First-principles data

* chalcopyrite copper aluminium diselenide, (110) slab, 10.0-Å-thick slab: r2SCAN0 electron affinity 3.7 eV
* 4H-carborundum, (10-10) slab, 5.3 Å slab, dangling bonds saturated with H: r2SCAN electron affinity 1.7 eV
* MgNb2O5 (space group Cmcm), (001) surface, 4.9 Å film: PBE electron affinity 4.0 eV
* alpha-tin(II) selenide, two-dimensional structure, 3-layer: LDA electron affinity 3.9 eV [measured: SnSe (orthorhombic (GeS-type, Pnma)): electron affinity = 4.03 eV ((100) face, photoemission plus optical absorption)]